Calculated properties

A neutral Va_Se center (next to 3 W) in MoWSe2Te2 in P3m1 (24-atom simulation cell, with respect to the elemental phases) was studied in rev-vdW-DF2, where its E_f equals 3.4 eV.
GeSb2Se4 in R-3m was studied in DFT-PBE, where its cell volume per atom equals 25 Å^3/atom.
Within DFT-PBEsol, a neutral Va_P center (site 1 of 6) in beta-RuP4 in P-1 (30-atom cell, P-rich growth conditions) is found to have an E_f of 3.5 eV.
B1 InN (110) (9.9-Å-thick slab) was studied in MACE-MPA-0 (machine-learned potential), where its surface formation energy equals 1.5 J/m^2.
Within DFT-PBEsol, MgHgSeTe in R3m is found to have a cell volume per atom of 31 Å^3/atom.
Within HSE06@PBE, a two-dimensional (2D) nanosheet of B2O3 in R-3c (1L nanosheet) is found to have an electron affinity of 1.1 eV.
Within DFT-PBE, NiCo2VSi2 (100) in Pmn21 (7.3-Å-thick slab) is found to have a surface formation energy of 2.2 J/m^2.
Within DFT-PBE, NiCoGe2 (010) in Pmc21 (17.8-Å-thick slab) is found to have an average nearest-neighbor distance ⟨dNN⟩ of 2.335 Å, a film thickness (nucleus to nucleus) of 16.42 Å and a shortest interatomic contact of 2.295 Å.
Within DFT-r2SCAN, AlB2P3 (11-20) in P3m1 (5.1-Å-thick slab) is found to have a work function Φ of 5.5 eV.
A neutral Va_Sr center in PtSrAs in P63/mmc (24-atom simulation cell) was studied in DFT-r2SCAN, where its mean density of states in a window of roughly ±0.4 eV centred on EF equals 0.612 states/eV per atom.
Within revTPSS, a two-dimensional (2D) nanosheet of Bi2Sb2Se3Te3 is found to have a theoretical largest gap near EF of 0.756 eV and a theoretical HOMO-LUMO energy gap ΔEHL of 0.756 eV.
Zr2Hf2S4TeSe3 in P1 was studied in DFT-PBEsol, where its conduction-band effective mass equals 1.13 m₀.
Within HSE06@PBE, the (010) surface of Cd2SnO4 in Pbam (14.9 Å film) is found to have an electron affinity of 5.2 eV.
When SnS2 (P-3m1) is measured, the density is 4.5 g/cm³ (288 to 298 K). Within DFT-PBEsol, SnS2 in Fd-3m is found to have a lattice constant a of 10.36 Å, a volumetric mass density of 4.375 g/cm³, an average nearest-neighbor distance ⟨dNN⟩ of 2.572 Å and a shortest interatomic contact of 2.572 Å.
Within DFT-PBE, an Au_Ag center in L12 Pt3Ag in Pm-3m (substitution level 1/8) is found to have a lattice constant a of 3.997 Å, an average of the 12 shortest interatomic distances from the doping site of 2.832 Å and an atomic volume change ΔΩ/Ω0 of 0.120 %.
A neutral Si_i center in Si4GeC3 in P-43m (32-atom simulation cell, with respect to the elemental phases) was studied in DFT-PBE, where its E_f equals 2.4 eV.
AuRb (110) in Pm-3m (8.9-Å-thick slab) was studied in RPBE, where its VBM depth below vacuum equals 3.6 eV.
A C_N center (next to 1 Ge and 2 Si) in Ge3Si3N8 in R3 (12.5% C-doped) was studied in DFT-PBEsol (remark: doubtful), where its net spin magnetic moment per cell equals 0.200 μ_B and its maximum local spin moment equals 0.072 μ_B.
A two-dimensional (2D) nanosheet of Si3H was studied in HSE06@PBE, where its theoretical minimum direct energy gap equals 2.179 eV.
Within DFT-PBEsol, Cs2GeCS (11-20) in P-6m2 (5.3-Å-thick slab) is found to have a surface formation energy of -0.4 J/m^2.
Within DFT-PBE, SnTiZn2O6 in R3 (remark: doubtful: it includes the strain energy of another functional's geometry) is found to have a ΔE_mix vs. R3c ZnTiO3 and R3c ZnSnO3 of 13.61 meV atom⁻¹.
Li2CS2O in Cc was studied in DFT-PBEsol (remark: doubtful), where its directionally averaged hole effective mass (harmonic mean) equals 2.383 m₀.
As measured, MoWS2Se2 (alloy, P63/mmc) has an optical gap of 1.74 eV (nanostructure, UV-Vis absorbance). Within DFT-HSE06, MoWS2Se2 in P-6m2 (biaxially strained by -1.5% in the ordered crystal's own (0001) plane) is found to have a theoretical largest gap near EF of 1.448 eV and a theoretical HOMO-LUMO energy gap ΔEHL of 1.448 eV.
tetragonal ZrOS (100) (7.2-Å-thick slab) was studied in rSCAN, where its theoretical band gap equals 2.2 eV.